DFT results

Calculations on pyrite PtN2 (-0.8% biaxial strain parallel to (001)) with PBEsol yield a volume of 9.1 Å³/atom.
With LDA, we obtain for tetragonal BePbN2 (space group I-42d, no. 122) a volume of 11.5 Å³/atom.
Calculations on orthorhombic Ir2PtAl3 (space group Cmmm, no. 65) with PBEsol yield a volume of 13.7 Å³/atom.
With SevenNet-0 (machine-learned potential), we obtain for cubic LiYRhSb (space group F-43m, no. 216) a volume of 18.5 Å³/atom.
With r2SCAN, we obtain for rhombohedral GeSn6C (space group R3m, no. 160) a volume of 29.7 Å³/atom.
Calculations on hexagonal V2CSb (space group P63/mmc, no. 194) (+4.5% biaxial strain parallel to (0001)) with HSE06 yield a volume of 14.0 Å³/atom.
With PET-OMAD-S (machine-learned potential), we obtain for B2 IrAl (space group Pm-3m) a volume of 13.4 Å³/atom.
With PET-OMat-S (machine-learned potential), we obtain for trigonal BeSnZnSe3 (space group P3m1, no. 156) (remark: doubtful: it relaxed to a cell whose proportions differ from the given one's by over 8%) a volume of 28.6 Å³/atom.
Calculations on triclinic C4H8N10O8 (space group P-1, no. 2) with BLYP+D3 yield a volume of 9.3 Å³/atom. As measured, it has a volume of 9.79 Å³/atom (296 K, diffraction).
With rev-vdW-DF2, we obtain for ZrNbI6 (space group P-31m) (remark: doubtful: the cells may be in different spin or electronic states, so their differences needn't come from the stated change) a volume of 35.6 Å³/atom.
With PET-MAD-S 1.6 (machine-learned potential), we obtain for monoclinic Mg2Pb3GeSn2S8 (space group C2/m, no. 12) a volume of 23.3 Å³/atom.
With r2SCAN, we obtain for SrGaBi2 (space group P4/mmm) a volume of 29.7 Å³/atom.
With r2SCAN, we obtain for tetragonal SrAg4Ge3 (space group P4/mmm, no. 123) a volume of 20.7 Å³/atom.
With r2SCAN, we obtain for orthorhombic Rh5Al3 (space group Cmmm, no. 65) (+0.5% biaxial strain parallel to (001)) a volume of 13.6 Å³/atom.
Calculations on cubic MgHg3S4 (space group P-43m, no. 215) with LDA yield a volume of 24.1 Å³/atom.
Calculations on MgZnS2 (space group P3m1) with SCAN+rVV10 yield a volume of 20.8 Å³/atom.
With r²SCAN+D3(BJ), we obtain for monoclinic TiPt3S3Te4Se (space group Cm, no. 8) (+0.8% biaxial strain parallel to (100)) a volume of 23.0 Å³/atom.
With r2SCAN, we obtain for Cd3HgTe4 (space group R3m) a volume of 35.3 Å³/atom.
With r2SCAN, we obtain for trigonal Ta4V6GeSi (space group P-3m1, no. 164) (-1% biaxial strain parallel to (0001)) a volume of 14.6 Å³/atom.
Calculations on monoclinic Sn2GeO3 (space group C2/c, no. 15) with r2SCAN yield a volume of 15.8 Å³/atom.
With HSE06+D3, we obtain for monoclinic C4H3OsO4P (space group Cc, no. 9) a volume of 14.9 Å³/atom.
With HISS, we obtain for tetragonal ScRhSnAl4 (space group P4/mmm, no. 123) (-1% biaxial strain parallel to (100)) a volume of 17.4 Å³/atom.
Calculations on hexagonal Cd2WNbN4 (space group P-6m2, no. 187) with PBEsol yield a volume of 11.5 Å³/atom.
Calculations on orthorhombic Hf2ZrNiSi4 (space group Pmm2, no. 25) with PBEsol yield a volume of 16.0 Å³/atom.